{"formula": "Y₃ONS₂", "sg": "C2/m, monoclinic", "xc": "HSE06", "theoretical bandgap energy [eV]": 3.26}
{"formula": "CuCo₄Nb₃Ti₂Ge₄Si", "sg": "I4̄m2, tetragonal", "xc": "HSE06", "theoretical minimum direct band gap [eV]": 1.08}
{"formula": "caesium aluminate", "sg": "Cmce, orthorhombic", "xc": "r2SCAN", "total magnetic moment per atom [Bohr magnetons per atom]": 0.00}
{"formula": "Na2Li2SrBi2", "sg": "R-3m", "case": "(0001) surface", "xc": "r2SCAN+rVV10", "ionization energy [eV]": 2.49}
{"formula": "ordered Ta₀.₅Nb₀.₅Ni₄", "sg": "P4/m, tetragonal", "case": "(121)-oriented surface, spin-paired calculation", "xc": "r2SCAN", "WF [eV]": 4.83}
{"formula": "La4Si2O7S3", "sg": "I41/amd", "xc": "r2SCAN", "crystal density [g/cm3]": 5.10, "decomposition energy (negative if stable) [meV per atom]": -34, "cohesive energy per atom [eV per atom]": 6.58, "experiment": "density 5.18 g/cm³ (tetragonal, single crystal, calculated from X-ray cell)"}
{"formula": "Sc2ZrRu3", "sg": "P-3m1", "xc": "Meep, on r2SCAN", "extinction ratio of the wire-grid polariser at a wavelength of 365 nm [dB]": 51.6, "wire-grid polarizer transmittance at 365 nm [%]": 60}
{"formula": "InGa12AlN14", "sg": "Pmm2", "case": "temperature: 300, bands: hse06, doping: 19", "xc": "r2SCAN's bands fitted to HSE06's (with spin-orbit coupling)", "bandgap of the input band structure (HSE06 with spin-orbit coupling, negative if the bands overlap) [eV]": 2.54}
{"formula": "stannite GaZn₂CuSe₄", "xc": "r2SCAN+rVV10", "crystal density [g/cm3]": 5.48, "decomposition energy (negative if stable) [meV per atom]": 4, "cohesive energy per atom [eV per atom]": 3.36}
{"formula": "Ag₂GeS₃", "sg": "Cmc2₁, orthorhombic", "xc": "HSE06", "theoretical minimum direct band gap [eV]": 1.80, "experiment": "smallest direct gap 2.13 eV (powder, UV-vis diffuse reflectance)"}
{"formula": "SiAs₂Te₄", "sg": "R3̄m, rhombohedral", "xc": "r2SCAN+D4", "compression modulus [GPa]": 37}
{"formula": "Al₇ZnSc₃Ge", "sg": "Cmcm, orthorhombic", "xc": "r2SCAN", "modulus of rigidity (G) [GPa]": 65, "elastic modulus [GPa]": 158}
{"formula": "ordered In₀.₅Al₀.₅F₃", "sg": "P312, trigonal", "xc": "r2SCAN", "volume [Å³/atom]": 11.8}
{"formula": "AgCuNa₂H₄", "sg": "Pmn2₁, orthorhombic", "xc": "HSE06+D3", "total magnetic moment per atom [Bohr magnetons per atom]": 0.00}
{"formula": "FeCrO3", "sg": "R32", "case": "(01-12) surface", "xc": "r2SCAN+U", "surface energy γ [J m-2]": 1.45}
{"formula": "V₂TaTe₆", "sg": "C2/m, monoclinic", "xc": "r2SCAN+rVV10", "theoretical bandgap energy [eV]": 0.00}
{"formula": "AgCa₂O₃", "sg": "P1̄, triclinic", "xc": "an independent-particle absorption spectrum (r2SCAN, shifted to HSE06's gap)", "theoretical offset of the absorption edge above Eg [eV]": 0.08, "birefringence at 589 nm": 1.183, "n(589 nm)": 2.01}
{"formula": "Sc₄BiO₅", "sg": "I4̄m2, tetragonal", "xc": "r2SCAN", "E_form [eV per atom]": -3.17}
{"formula": "NbZrAcO₆", "sg": "P2₁/c, monoclinic", "xc": "PBE0", "remark": "without LO-TO splitting", "highest Γ-point phonon frequency [cm⁻¹]": 841}
{"formula": "chalcopyrite BeSiAs2", "sg": "I-42d", "case": "(101) surface", "xc": "r2SCAN", "surface energy γ [J m-2]": 1.07}
{"formula": "AgSr₃HBrF₃", "sg": "Imm2, orthorhombic", "xc": "r2SCAN", "smallest energy separation to the next band among states near the valence band maximum [eV]": 2.81, "depth of the highest opposite-spin valence state below the valence band maximum [eV]": 0.00}
{"formula": "In₂P₂O₇", "sg": "P2₁/c, monoclinic", "xc": "HSE06", "theoretical bandgap energy [eV]": 4.76}
{"formula": "SmHgW2O8", "sg": "P-1", "xc": "HSE06", "remark": "4f levels left out", "theoretical bandgap energy [eV]": 3.75}
{"formula": "PbIn₂Li", "sg": "P4/mmm, tetragonal", "xc": "r2SCAN", "crystal density [g/cm3]": 7.48, "cohesive energy per atom [eV per atom]": 2.47, "density of states at the Fermi energy [per eV per atom]": 0.344}
{"formula": "ZnInAl2As3Se", "sg": "Pmm2", "case": "temperature: 300", "xc": "Boltzmann equation in PET-MAD, on a structure that the potential relaxed and DFT didn't", "mean phonon thermal conductivity κph at 300 K from the Peierls-Boltzmann equation with a learned interatomic potential [W/(m·K)]": 12.01, "lattice thermal conductivity (LTC) along the highest-LTC direction, MLFF-based BTE, 300 K [W/(m·K)]": 16.05, "lattice thermal conductivity along the least conductive direction at 300 K (BTE, machine-learned potential) [W/(m·K)]": 7.51, "κL,max/κL,min at 300 K (MLIP, BTE)": 2.14, "mean phonon thermal conductivity κph at 300 K for isotopically pure material (Boltzmann transport, machine-learned force field) [W/(m·K)]": 12.16, "avg. phonon linewidth/frequency (300 K, BTE, ML potential) [%]": 1.00}
{"formula": "calcium ferrate(IV)", "sg": "Pnma, orthorhombic", "xc": "PBEsol", "mean spin polarization of the phonon-limited electrical conductivity [%]": -33, "maximum current spin polarization in any direction (electron–phonon scattering only) [%]": 35, "magnitude of the average transport spin polarization (electron–phonon scattering only) [%]": 33, "ρph(300 K) along the most conductive axis [micro-ohm cm]": 31.82}
{"formula": "ZrPbS₃", "sg": "Pnma, orthorhombic", "xc": "r2SCAN+rVV10", "decomposition energy (negative if stable) [meV per atom]": 33}
{"formula": "Zn₆La₂Ge₃", "sg": "P6̄2m, hexagonal", "xc": "r2SCAN", "modulus of rigidity (G) [GPa]": 57, "elastic modulus [GPa]": 139}
{"formula": "Al₂AgAsTe₂", "sg": "I4̄m2, tetragonal", "xc": "r2SCAN+rVV10", "theoretical minimum direct band gap [eV]": 1.24}
{"formula": "vaterite LuBO3", "sg": "C2/c", "xc": "r2SCAN with the gap of HSE06, with independent particles", "largest principal refractive index in the long-wavelength limit": 1.82, "E0 (Wemple-DiDomenico model) [eV]": 13.2}
{"formula": "Ga₂BeGeN₄", "sg": "I4̄2m, tetragonal", "case": "temperature: 300, mass of: Be, mass: 65.4", "xc": "Boltzmann equation in r2SCAN+rVV10, with Be's mass set to 65.4", "orientation-averaged phonon thermal conductivity at 300 K from the Boltzmann transport equation using r²SCAN and a modified mass for one element [W/(m·K)]": 63.73, "phonon thermal conductivity κph in the highest-κ direction at 300 K, from the Boltzmann equation with r2SCAN and a modified mass for one element [W/(m·K)]": 65.05, "r2SCAN BTE phonon thermal conductivity κph in the direction of poorest heat conduction at 300 K, with one element assigned a different mass [W/(m·K)]": 63.07, "ratio of κph along the most conductive direction to that along the least conductive at 300 K with one element assigned a different mass (Boltzmann transport, r²SCAN meta-GGA)": 1.03, "mean phonon thermal conductivity of the isotopically pure crystal at 300 K from the Boltzmann transport equation in r2SCAN, with the mass of one element altered [W/(m·K)]": 68.04, "average phonon linewidth-to-frequency ratio at 300 K from the r2SCAN Boltzmann transport equation with the mass of one element modified [%]": 0.41}
{"formula": "TiUPa", "sg": "P3̄m1, trigonal", "xc": "r2SCAN", "crystal density [g/cm3]": 14.29, "cohesive energy per atom [eV per atom]": 5.53, "density of states at the Fermi energy [per eV per atom]": 0.931}